Computed values

Cl4FeK2 [P21, No. 4] was studied in HSE06 hybrid DFT, where its magnitude of the largest Fe magnetic moment within atomic spheres equals 3.48 Bohr magnetons. TlBa2CuO5 [P4/mmm] was studied in HSE06 hybrid DFT, where its magnitude of the largest Cu magnetic moment within atomic spheres equals 0.49 Bohr magnetons and its magnitude of the largest O magnetic moment within atomic spheres equals 0.25 Bohr magnetons. Rb2CuVCl6 [P-3m1] was studied in HSE06 hybrid DFT, where its magnitude of the largest V magnetic moment within atomic spheres equals 1.77 Bohr magnetons. Within HSE06 hybrid DFT, olivine LiFeAsO4 [Pnma] is found to have a magnitude of the largest Fe magnetic moment within atomic spheres of 3.46 Bohr magnetons. Within HSE06 hybrid DFT, Li5O6U [C2/m, No. 12] is found to have a magnitude of the largest O magnetic moment within atomic spheres of 0.22 Bohr magnetons. Within HSE06 hybrid DFT, Mn3O2F4 [P21/c] is found to have a magnitude of the largest Mn magnetic moment within atomic spheres of 4.09 Bohr magnetons. Within HSE06 hybrid DFT, FeIn3O10Ti2 [P21, No. 4] is found to have a magnitude of the largest Fe magnetic moment within atomic spheres of 3.96 Bohr magnetons. Bi3O32V16 [P1, No. 1] was studied in HSE06 hybrid DFT, where its magnitude of the largest V magnetic moment within atomic spheres equals 1.45 Bohr magnetons and its magnitude of the largest O magnetic moment within atomic spheres equals 0.11 Bohr magnetons. Within HSE06 hybrid DFT, K2O12Te3V [R-3m, No. 166] is found to have a magnitude of the largest V magnetic moment within atomic spheres of 0.78 Bohr magnetons. Within HSE06 hybrid DFT, Ag3F8Na2 [P-1, No. 2] is found to have a magnitude of the largest Ag magnetic moment within atomic spheres of 0.62 Bohr magnetons and a magnitude of the largest F magnetic moment within atomic spheres of 0.13 Bohr magnetons. Br4KTl2 [P2/m, No. 10] was studied in HSE06 hybrid DFT, where its magnitude of the largest Tl magnetic moment within atomic spheres equals 0.28 Bohr magnetons and its magnitude of the largest Br magnetic moment within atomic spheres equals 0.18 Bohr magnetons. Br7Cu2Pb2 [C2/m, No. 12] was studied in HSE06 hybrid DFT, where its magnitude of the largest Cu magnetic moment within atomic spheres equals 0.31 Bohr magnetons and its magnitude of the largest Br magnetic moment within atomic spheres equals 0.13 Bohr magnetons. Within HSE06 hybrid DFT, double perovskite Ba2CoMoO6 is found to have a magnitude of the largest Co magnetic moment within atomic spheres of 2.66 Bohr magnetons. Experiment gives it an ordered moment of 2 μB (for Co, 4 K, neutron diffraction). F12Mn4Na3 [Im-3, No. 204] was studied in HSE06 hybrid DFT, where its magnitude of the largest Mn magnetic moment within atomic spheres equals 4.08 Bohr magnetons. CNaO5U [Pmn21, No. 31] was studied in HSE06 hybrid DFT, where its magnitude of the largest U magnetic moment within atomic spheres equals 0.74 Bohr magnetons. Ba6Y3Cu9O20 [Pmmm] was studied in HSE06 hybrid DFT, where its magnitude of the largest Cu magnetic moment within atomic spheres equals 0.68 Bohr magnetons and its magnitude of the largest O magnetic moment within atomic spheres equals 0.16 Bohr magnetons. Mg5MnCl12 [C2/m] was studied in HSE06 hybrid DFT, where its magnitude of the largest Mn magnetic moment within atomic spheres equals 4.50 Bohr magnetons. Within HSE06 hybrid DFT, Sr5Pa3O12 [P-62m] is found to have a magnitude of the largest Pa magnetic moment within atomic spheres of 0.23 Bohr magnetons. Ac2Ca3O14Sb3 [C2/m, No. 12] was studied in HSE06 hybrid DFT, where its magnitude of the largest O magnetic moment within atomic spheres equals 0.33 Bohr magnetons. Within HSE06 hybrid DFT, (NH4)2Cu3(PO3F)4 [P21/c] is found to have a magnitude of the largest Cu magnetic moment within atomic spheres of 0.80 Bohr magnetons. Ag2SbF8 [C2/m] was studied in HSE06 hybrid DFT, where its magnitude of the largest Ag magnetic moment within atomic spheres equals 0.32 Bohr magnetons and its magnitude of the largest F magnetic moment within atomic spheres equals 0.16 Bohr magnetons. F7Na3U [Cm, No. 8] was studied in HSE06 hybrid DFT, where its magnitude of the largest U magnetic moment within atomic spheres equals 1.67 Bohr magnetons. Within HSE06 hybrid DFT, Ir2MgO9Sr3 [P-3m1, No. 164] is found to have a magnitude of the largest Ir magnetic moment within atomic spheres of 0.86 Bohr magnetons and a magnitude of the largest O magnetic moment within atomic spheres of 0.21 Bohr magnetons. Br5FRb2U [Cm, No. 8] was studied in HSE06 hybrid DFT, where its magnitude of the largest U magnetic moment within atomic spheres equals 1.60 Bohr magnetons. Within HSE06 hybrid DFT, CaCl6CsU [P-31c, No. 163] is found to have a magnitude of the largest U magnetic moment within atomic spheres of 2.72 Bohr magnetons. Within HSE06 hybrid DFT, Cl4F2Rb2U [C2/m, No. 12] is found to have a magnitude of the largest U magnetic moment within atomic spheres of 1.59 Bohr magnetons. Within HSE06 hybrid DFT, NiCmO3 [Pnma, No. 62] is found to have a magnitude of the largest Cm magnetic moment within an atomic sphere of 6.39 Bohr magnetons and a magnitude of the largest Ni magnetic moment within atomic spheres of 1.23 Bohr magnetons. Within HSE06 hybrid DFT, BaFeNi3O8 [C2/m, No. 12] is found to have a magnitude of the largest Fe magnetic moment within atomic spheres of 4.03 Bohr magnetons, a magnitude of the largest Ni magnetic moment within atomic spheres of 0.88 Bohr magnetons and a magnitude of the largest O magnetic moment within atomic spheres of 0.13 Bohr magnetons. Within HSE06 hybrid DFT, Ag2Cl6CuSr [P1, No. 1] is found to have a magnitude of the largest Cu magnetic moment within atomic spheres of 0.68 Bohr magnetons. Within HSE06 hybrid DFT, Bi3SiO7 [P63] is found to have a magnitude of the largest O magnetic moment within atomic spheres of 0.16 Bohr magnetons. Cu3O12Pd4Y [Im-3, No. 204] was studied in HSE06 hybrid DFT, where its magnitude of the largest Cu magnetic moment within atomic spheres equals 0.70 Bohr magnetons and its magnitude of the largest Pd magnetic moment within atomic spheres equals 0.23 Bohr magnetons. BMnO4Sr [Pnma, No. 62] was studied in HSE06 hybrid DFT, where its magnitude of the largest Mn magnetic moment within atomic spheres equals 3.28 Bohr magnetons.